Computed values

Q: What does r2SCAN+rVV10 give for Sr$_5$Ga$_2$P$_6$ [#55]?
A: The atomic volume is 24.9 Å3/atom.

Task: estimate the r²SCAN result for Sc$_3$PtAu$_2$In$_3$ [#189].
Answer: atomic volume 20.1 Å3/atom

Q: What does r²SCAN give for Sc$_7$Au$_2$Se$_2$ [#44]?
A: The atomic volume is 21.3 Å3/atom.

Task: estimate the r2SCAN+rVV10 result for Cs2La4Cu4S9 [C2/m].
Answer: atomic volume 24.9 Å3/atom

Task: estimate the r²SCAN result for RbCuPdF$_5$ [#62].
Answer: atomic volume 15.1 Å3/atom
Measurements on RbCuPdF5 (Pnma) find a volume of 16.70 Å³/atom (diffraction).

Task: estimate the r²SCAN result for BaCaPtSi$_3$ [#69].
Answer: atomic volume 23.4 Å3/atom

Q: What does r²SCAN give for PaHTe [#187]?
A: The atomic volume is 20.6 Å3/atom.

Task: estimate the r2SCAN+rVV10 result for BaSiAs$_3$ [#1].
Answer: atomic volume 27.4 Å3/atom

Task: estimate the r2SCAN+U result for LiPdCrO$_4$ [#74].
Answer: atomic volume 10.5 Å3/atom

Q: What does r²SCAN give for HfNi$_6$Al [#123]?
A: The atomic volume is 11.8 Å3/atom.

Q: What does r²SCAN give for Mn$_2$AgAu$_8$ [#12]?
A: The atomic volume is 17.1 Å3/atom.

Task: estimate the r²SCAN result for K$_2$Ca$_4$USi$_4$O$_{16}$ [#2].
Answer: atomic volume 14.5 Å3/atom
As measured, it has a volume of 14.45 Å³/atom (296 K, diffraction).